Pt3NiCu8 (space group No. 47), under uniaxial strain of +0.75% in the [100] direction; EAM (force field); volume: 11.8 Å³ per atom
WCrO6 (space group Amm2); optB88-vdW; volume: 13.8 Å³ per atom
In5GaSb6 (space group No. 156); DFT-LDA; volume: 32.9 Å³ per atom
Sr2PbHfO6 (space group No. 25); GGA-PBE; volume: 15.1 Å³ per atom
4H-silicon carbide, at 12 GPa, starting from the P63mc structure (form 1); GGA-PBEsol; volume: 9.8 Å³ per atom; vs lab value: SiC (24-layer polytype, R3m) at ambient pressure: volume 10.37 Å³/atom (diffraction)
wurtzite cadmium oxide; revPBE+D3(BJ); volume: 16.8 Å³ per atom; vs lab value: CdO (Fm-3m): volume 12.94 Å³/atom (diffraction)
ordered Cd0.5Zn0.5Te (space group No. 31); WC; volume: 31.1 Å³ per atom
Hf3Se4Te2 (space group No. 164); PBE+D3(BJ); volume: 25.6 Å³ per atom